Calculated properties

Formula; Symmetry; System; expt.; Method; Remark; Result
LaCoPdSb₂; P4/nmm, tetragonal; -; -; r2SCAN; -; "cell length a 4.558 angstrom; lattice parameter c 10.13 angstrom; D_calc 8.646 g/cm^3; average distance from each atom to its closest neighbor 2.722 angstrom; shortest interatomic distance 2.485 angstrom"
YbCuSb; Cmc2₁, orthorhombic; As_Sb, 1/8 substitution; -; PBEsol; doubtful: the cells may differ in a second way, such as a distortion that only some of them made, so their differences needn't come from the stated change; "cell length a 4.382 angstrom; b lattice parameter 7.586 angstrom; lattice parameter c 7.504 angstrom; average distance from the dopant site to its 3 nearest neighbors 2.432 angstrom; atomic volume change ΔΩ/Ω0 0.470 %"
Au₂In₃Sb; P4̄m2, tetragonal; Ga_Au, 1/8 substitution; -; r2SCAN; -; "cell length a 4.712 angstrom; lattice parameter c 6.659 angstrom; average distance from the dopant site to its 8 nearest neighbors 2.912 angstrom; atomic volume change ΔΩ/Ω0 0.678 %"
Zr₂Pt₃Se₁₀; P3̄m1, trigonal; As_Se (site 4 of 5), 1/30 substitution; -; r2SCAN+D3(BJ); -; "cell length a 3.742 angstrom; lattice parameter c 27.83 angstrom; average distance from the dopant site to its 3 nearest neighbors 2.654 angstrom; atomic volume change ΔΩ/Ω0 -1.589 %"
Si3C; P-1; P substituting for Si (site 5 of 6), 1 in 24; -; PBEsol; -; "cell length a 3.420 angstrom; b lattice parameter 6.049 angstrom; lattice parameter c 11.47 angstrom; average distance from the dopant site to its 4 nearest neighbors 2.294 angstrom; atomic volume change ΔΩ/Ω0 -0.160 %"
Ga₆AlN₇; R3m, rhombohedral; Ge_Ga (site 5 of 6), 5.56% Ge doping; -; r2SCAN; -; "cell length a 3.175 angstrom; lattice parameter c 54.47 angstrom; average distance from the dopant site to its 4 nearest neighbors 1.901 angstrom; atomic volume change ΔΩ/Ω0 0.793 %"
HfIr₂In; I4/mmm, tetragonal; -; -; r2SCAN; -; "cell length a 4.316 angstrom; lattice parameter c 7.237 angstrom; D_calc 16.70 g/cm^3; average distance from each atom to its closest neighbor 2.816 angstrom; shortest interatomic distance 2.816 angstrom"
Cu₃AsSe₄; P4̄3m, cubic; Sb_As, 1/8 substitution; -; r2SCAN; -; "cell length a 5.568 angstrom; average distance from the dopant site to its 4 nearest neighbors 2.614 angstrom; atomic volume change ΔΩ/Ω0 0.644 %"
Sr₂ScNbO₆; P2₁/c, monoclinic; -; a = 5.705, b = 5.697 Å (295 K, neutron powder diffraction, on the paper's own axes); HSE06; -; "cell length a 5.687 angstrom; b lattice parameter 5.695 angstrom; lattice parameter c 9.839 angstrom; D_calc 5.222 g/cm^3; average distance from each atom to its closest neighbor 2.103 angstrom; lattice parameter β (conventional cell) 125.3 degrees"
HfSnSe₂Te₂; P3m1, trigonal; Br_Te (next to 3 Hf), 1/8 substitution; -; r2SCAN+D3(BJ); -; "cell length a 3.900 angstrom; lattice parameter c 12.98 angstrom; average distance from the dopant site to its 3 nearest neighbors 2.822 angstrom; atomic volume change ΔΩ/Ω0 -1.067 %"
Ti2Rh; I4/mmm; Ca substituting for Rh, 1 in 9; -; r2SCAN; -; "cell length a 3.085 angstrom; lattice parameter c 9.889 angstrom; average distance from the dopant site to its 8 nearest neighbors 2.785 angstrom; atomic volume change ΔΩ/Ω0 3.180 %"
NbS; P3m1, trigonal; F_S, 1/18 substitution; -; r2SCAN; -; "cell length a 3.282 angstrom; lattice parameter c 3.340 angstrom; average distance from the dopant site to its 6 nearest neighbors 2.586 angstrom; atomic volume change ΔΩ/Ω0 -0.319 %"
CsLi₂BaBr₅; P4/mmm, tetragonal; Gd_Ba, 1/4 substitution; -; PBEsol; -; "cell length a 5.199 angstrom; lattice parameter c 9.945 angstrom; average distance from the dopant site to its 8 nearest neighbors 3.100 angstrom; atomic volume change ΔΩ/Ω0 -2.261 %"
ScCu₅Ga₇; Cm, monoclinic; -; -; r2SCAN; -; "cell length a 9.820 angstrom; b lattice parameter 8.677 angstrom; lattice parameter c 5.123 angstrom"
Mg₂PbSnTe₄; P2/m, monoclinic; -; -; PBEsol; -; "cell length a 7.538 angstrom; b lattice parameter 4.352 angstrom; lattice parameter c 7.547 angstrom; D_calc 6.294 g/cm^3; average distance from each atom to its closest neighbor 3.025 angstrom; lattice parameter β (conventional cell) 109.4 degrees"
U3Bi4; I-43d; Pb substituting for Bi, 6.25% Pb; -; PBEsol; -; "cell length a 9.216 angstrom; average distance from the dopant site to its 9 nearest neighbors 3.287 angstrom; atomic volume change ΔΩ/Ω0 0.001 %"
WMo₂S₆; -; Cr_W in a sheet, 1/4 substitution; -; r2SCAN; -; "cell length a 5.497 angstrom; thickness t measured between outermost atomic centres 3.118 angstrom; average distance from the dopant site to its 6 nearest neighbors 2.318 angstrom; relative change in area per atom -0.645 %"
Si11C; P-4m2; -; -; r2SCAN; -; "cell length a 3.720 angstrom; lattice parameter c 15.87 angstrom"
tetragonal rutile SnO₂; -; Zr_Sn, 1/16 substitution; -; HSE06; -; "cell length a 4.762 angstrom; lattice parameter c 3.193 angstrom; average distance from the dopant site to its 6 nearest neighbors 2.089 angstrom; atomic volume change ΔΩ/Ω0 0.435 %"
Ba2ZnNAs; P21/m; -; -; PBEsol; -; "cell length a 7.084 angstrom; b lattice parameter 4.150 angstrom; lattice parameter c 9.043 angstrom; D_calc 5.644 g/cm^3; average distance from each atom to its closest neighbor 2.339 angstrom; lattice parameter β (conventional cell) 108.3 degrees"
Sc₅Ni₂Sn; Fmmm, orthorhombic; -; -; r2SCAN; -; "cell length a 10.17 angstrom; b lattice parameter 10.17 angstrom; lattice parameter c 12.39 angstrom"
ZnSiO₃ ilmenite; -; Ge_Si, 1/8 substitution; -; HSE06; -; "cell length a 4.772 angstrom; lattice parameter c 13.83 angstrom; average distance from the dopant site to its 6 nearest neighbors 1.880 angstrom; atomic volume change ΔΩ/Ω0 1.308 %"
Bi2S3O12; C2/c; Br substituting for O (site 1 of 6), 1 in 24; -; PBEsol; -; "cell length a 17.66 angstrom; b lattice parameter 6.816 angstrom; lattice parameter c 8.328 angstrom; mean shortest interatomic distance from the doping site 2.674 angstrom; atomic volume change ΔΩ/Ω0 2.578 %"
Al₂Se₂Te; I4₁md, tetragonal; Bi_Se, 1/16 substitution; -; r2SCAN; -; "cell length a 7.339 angstrom; lattice parameter c 10.93 angstrom; average distance from the dopant site to its 3 nearest neighbors 2.786 angstrom; atomic volume change ΔΩ/Ω0 1.620 %"